Calculated properties

Formula; Symmetry; Case; Method; Remark; Result; lab value
TaNbAsP; Imm2; Si substituting for As, 1 in 9; DFT (PBE); -; density of states within about 0.4 eV of the Fermi energy 0.265 states/eV per atom; -
Mn2PtNi5; P4/mmm, #123; copper substitutional on nickel (next to 4 Mn and 8 Ni), doped with 20% copper; DFT (PBEsol); -; "density of states within about 0.4 eV of the Fermi energy 0.913 states/eV per atom; electron spin polarization in an energy window around EF 21.16 %; total magnetic moment per cell 8.743 Bohr magnetons; highest spin magnetic moment among all atomic sites 3.281 Bohr magnetons"; -
Ti8Al4CN3; P-3m1, #164; -; r2SCAN+rVV10; -; density of states within about 0.4 eV of the Fermi energy 0.423 states/eV per atom; -
Zr4CN3; Pm-3m, #221; -; rSCAN; -; density of states within about 0.4 eV of the Fermi energy 0.281 states/eV per atom; -
chromium monosilicide; P213, #198; neutral chromium monovacancy, 32-atom simulation cell; PW91; -; density of states within about 0.4 eV of the Fermi energy 0.912 states/eV per atom; -
CrB-type zirconium monosilicide; -; neutral oxygen interstitial defect, 24-atom simulation cell; DFT-LDA; -; density of states within about 0.4 eV of the Fermi energy 0.362 states/eV per atom; -
MoSi3C4; P3m1, #156; phosphorus substitutional on carbon (site 4 of 4), site fraction 1/16; DFT (PBEsol); -; density of states within about 0.4 eV of the Fermi energy 0.270 states/eV per atom; -
alpha-iron; -; -; SCAN; -; "density of states within about 0.4 eV of the Fermi energy 0.827 states/eV per atom; electron spin polarization in an energy window around EF 13.63 %; highest spin magnetic moment among all atomic sites 2.384 Bohr magnetons"; ordered moment = 2.2 μB (for Fe, neutron scattering)
Ni2PdAu; Pmm2; -; DFT (PBEsol); doubtful: the average over energy may be far from the value at the Fermi level itself, and can even change the other way; "density of states within about 0.4 eV of the Fermi energy 1.463 states/eV per atom; electron spin polarization in an energy window around EF -65.74 %"; -
VFeCoSi; F-43m; -; DFT (PBE); -; "density of states within about 0.4 eV of the Fermi energy 0.669 states/eV per atom; electron spin polarization in an energy window around EF 62.10 %; highest spin magnetic moment among all atomic sites 1.136 Bohr magnetons"; -
TiMoS4; P-6m2, #187; nitrogen substitutional on sulfur (next to 3 Ti), site fraction 1/16; DFT-LDA; doubtful: the average over energy may be far from the value at the Fermi level itself, and can even change the other way; density of states within about 0.4 eV of the Fermi energy 0.196 states/eV per atom; -
B33 ZrNi; Cmcm, #63; hafnium substitutional on zirconium, site fraction 1/12; DFT (PBE); -; density of states within about 0.4 eV of the Fermi energy 0.838 states/eV per atom; -
HfZr5N6; P-6m2; -; DFT (PBE); -; density of states within about 0.4 eV of the Fermi energy 0.274 states/eV per atom; -
S-phase MgCuAl2; -; -; r2SCAN meta-GGA; -; density of states within about 0.4 eV of the Fermi energy 0.247 states/eV per atom; -
BaSn3; P63/mmc; -; LDA (VWN); -; density of states within about 0.4 eV of the Fermi energy 0.458 states/eV per atom; -
TiTaAl4; Amm2; Nb substituting for Ta, 1 in 6; DFT (PBE); -; density of states within about 0.4 eV of the Fermi energy 0.442 states/eV per atom; -